Calculated properties

When O9 Rb4 Re2 (P1, no. 1) (gap: G0W0, wavelength: 470, thickness: 500) is calculated with G0W0 from r2SCAN, the computed Eg (G0W0, target gap for shifting the spectrum) is 5.29 eV.
We ran G0W0 from r2SCAN on m-ZrO₂ and found that its computed Eg (G0W0, target gap for shifting the spectrum) is 5.57 eV and its computed Eg (G0W0) is 5.57 eV. Experiment gives it a band gap of 5.5 eV.
We ran G0W0 from r2SCAN on O31 Sn16 (Fmm2, no. 42) (gap: G0W0, wavelength: 589, thickness: 500) and found that its computed Eg (G0W0, target gap for shifting the spectrum) is 2.44 eV and its computed Eg (G0W0) is 2.44 eV.
We ran G0W0 from r2SCAN on Li1 Lu1 Mg18 S4 Se16 (P4/mmm, no. 123) and found that its computed Eg (G0W0, target gap for shifting the spectrum) is 3.68 eV and its computed Eg (G0W0) is 3.68 eV.